Formula  Symmetry  Case  Functional  Remark  Result  observed
scandium indium gallium oxide (Sc4In3GaO12)  P-1, triclinic  -  vdW-DF-C09  -  calculated VBM–CBM gap 3.11 eV  -
hafnium titanium tin carbide (HfTiSn2C4)  P3m1, trigonal  biaxially strained by -3% in the (11-20) plane  PBEsol  doubtful  static dielectric constant ε0 18.7  -
lutetium tungsten oxide (LuWO4)  P2/c, monoclinic  biaxially strained by +0.8% in the (010) plane  HSE06  -  calculated VBM–CBM gap 0.00 eV  -
Mg2Ta2IBr7  Cm  -  rVV10  -  E_form -1.08 eV atom⁻¹  -
Sc2RuPt intermetallic  P4/mmm, tetragonal  biaxially strained by +3% in the (100) plane  PBEsol  -  calculated VBM–CBM gap 0.00 eV  -
Cd2ZnTe3  Cmc21  -  PBEsol  -  wavenumber of the lowest-lying optical phonon at the Brillouin zone centre (negative if imaginary) 26.30 cm^-1  -
CaGeSeO6  P312  -  LDA  -  CBM effective mass 0.55 m0  -
SnO2  I-4  -  PBEsol  -  volume 23.9 Å3/atom  SnO2 (P42/mnm): volume 11.97 Å³/atom (diffraction)
rubidium cesium zinc arsenide (RbCsZn2As2)  P-3m1, trigonal  -  HSE06  -  calculated Eg^dir 0.976 eV; directionally averaged hole effective mass (harmonic mean) 0.145 m0; G_VRH 22.37 GPa; Hill Young's modulus EH 54.39 GPa; single-crystal elastic constant C11 88.56 GPa; single-crystal elastic constant C12 24.58 GPa  -
In5Zn intermetallic  Cmmm, orthorhombic  -  r2SCAN+SOC  -  electronic DOS in a window of about ±0.2 eV centered on the Fermi energy 0.439 states/eV per atom  -
C3Si2Ti  P3m1, trigonal  -  PBEsol  -  wavenumber of the lowest-lying optical phonon at the Brillouin zone centre (negative if imaginary) 128.5 cm^-1  -
K2ThCu2S4  C2/m  +0.5% biaxial strain in the (100) plane  r2SCAN  -  static dielectric constant ε0 11.1  -
Cd3Hg5S6Se2  P3m1, trigonal  -  PBEsol  -  single-crystal elastic constant C44 13.35 GPa; Poisson's ratio (Voigt–Reuss–Hill average) 0.375; speed of sound (longitudinal, polycrystalline) 3.418 km s⁻¹; shear sound speed (polycrystalline) 1.528 km s⁻¹; ΘD (elastic) 173.3 K  -
WNi4 intermetallic  I4/m, tetragonal  -  PBEsol  -  bulk resistivity at room temperature 26.5 micro-ohm cm  -
Sc2SnSeS3  Cm  -  r2SCAN  -  calculated VBM–CBM gap 0.59 eV  -
P3SbSi4Ta2V2  I4mm, tetragonal  -  BEEF-vdW  -  volume 15.1 Å3/atom  -